Computed values

In the lab, unstrained C6Cl2N2S4 (P21/c) shows a volume of 16.90 Å³/atom (293 K, diffraction). Within r2SCAN+D4, C6Cl2N2S4 [P21/c] (+2.4% (001) biaxial strain) is found to have a cell volume per atom of 17 A^3/atom.

Within PBEsol, Hf2Rh2Zn [P4/mbm] is found to have a DOS within ~0.2 eV of E_F of 0.777 states/eV per atom.

TbPtBi [F-43m] was studied in r²SCAN, where its enthalpy of formation equals -1.2 eV/atom.

Within r²SCAN, Sc2Cu2Ga [P4/mbm] is found to have a cell parameter a of 6.900 angstrom, a unit cell dimension c of 3.538 angstrom, a crystal density of 5.653 g/cm³, a mean distance to the closest neighbouring atom of 2.583 angstrom, a shortest Ga–neighbor distance in the first coordination shell of 2.725 angstrom and a longest Ga bond length in the first coordination shell of 2.725 angstrom.

Hf4FeCu3 [Pmmm] was studied in MACE-MPA-0 (machine-learned potential), where its cell volume per atom equals 17 A^3/atom.

Cs2InBiBr6 [Fm-3m] (-2% (001) biaxial strain) was studied in PET-OMat-S (machine-learned potential), where its cell volume per atom equals 42 A^3/atom.

Within r²SCAN, TiAu2 [I4/mmm] (-1.5% (110) biaxial strain) is found to have a DOS within ~0.2 eV of E_F of 0.457 states/eV per atom, a mean carrier speed at the Fermi energy of 3.113 10⁵ m/s, a DOS spin polarization near E_F of 45.30 %, a highest spin magnetic moment among all atomic sites of 0.397 μB, a total energy per atom referenced to zero strain of 8.957 meV/atom and a mean biaxial stress (tension positive) of -5.757 GPa.

Hf5Pd [Cmmm] (+1% [100] uniaxial strain) was studied in PET-OMAD-S (machine-learned potential), where its total energy per atom referenced to zero strain equals 0.647 meV/atom and its uniaxial stress (tension positive) equals 1.058 GPa.

Within optB86b-vdW, InCdTiCl6 [P312] (remark: doubtful: it includes the strain energy of another functional's geometry) is found to have an enthalpy of formation of -1.4 eV/atom.

AsF4 [P1] was studied in LDA, where its calculated bandgap equals 4.6 eV.

NiTa2Se6 [C2/m] (pressurized to 1 GPa) was studied in HSE06, where its calculated bandgap equals 0.0 eV.

Y2CoPt [P4/mmm] was studied in r²SCAN, where its DOS within ~0.2 eV of E_F equals 0.427 states/eV per atom, its mean carrier speed at the Fermi energy equals 6.238 10⁵ m/s, its DOS spin polarization near E_F equals 32.14 %, its Hill-averaged shear modulus G_H equals 49.76 GPa, its Hill Young's modulus E_H equals 127.3 GPa and its stiffness matrix element C11 equals 177.2 GPa.

Hf5C4N [R-3m] was studied in SevenNet-0 (machine-learned potential), where its cell volume per atom equals 12 A^3/atom.

HfCl4 [P2/c] was studied in rev-vdW-DF2 (remark: doubtful), where its harmonic average of the effective mass of holes over crystal directions equals 1.652 mₑ.

Ti4Mo [I4/m] (+1% uniaxial strain along [100]) was studied in PET-OMat-S (machine-learned potential), where its cell volume per atom equals 17 A^3/atom.

Within HSE06, Mg2SnCdSe4 [C2/m] (-0.75% (010) biaxial strain) is found to have a calculated smallest direct gap of 2.150 eV, a total energy per atom referenced to zero strain of 0.994 meV/atom and a mean biaxial stress (tension positive) of -0.882 GPa.

SnZn5S3TeSe2 [Cm] was studied in PBEsol, where its calculated smallest direct gap equals 1.034 eV.

ZrSn2S6 [P-31m] was studied in HSE06, where its calculated smallest direct gap equals 1.671 eV.

Within PBEsol, CaNiO3 [Pm-3m] (remark: doubtful) is found to have a highest spin magnetic moment among all atomic sites of 0.303 μB and a Poisson's ratio from the Hill-averaged bulk and shear moduli of 0.412.

RuFeZn4 [Pmmm] was studied in SevenNet-0 (machine-learned potential), where its enthalpy of formation equals 0.0 eV/atom.

YGeTaO6 [P312] (-3% biaxial strain in the (0001) plane, other dimensions held) was studied in PBEsol (remark: doubtful), where its average electron effective mass equals 0.70 mₑ.

Sc4IrAg2Zn [R-3m] was studied in HSE06, where its DOS within ~0.2 eV of E_F equals 0.543 states/eV per atom.

Sr3Cd2Sn2 [Immm] was studied in AM05, where its calculated bandgap equals 0.0 eV.

Within LDA, Mg2AlBiO6 [R3] is found to have a calculated smallest direct gap of 1.781 eV.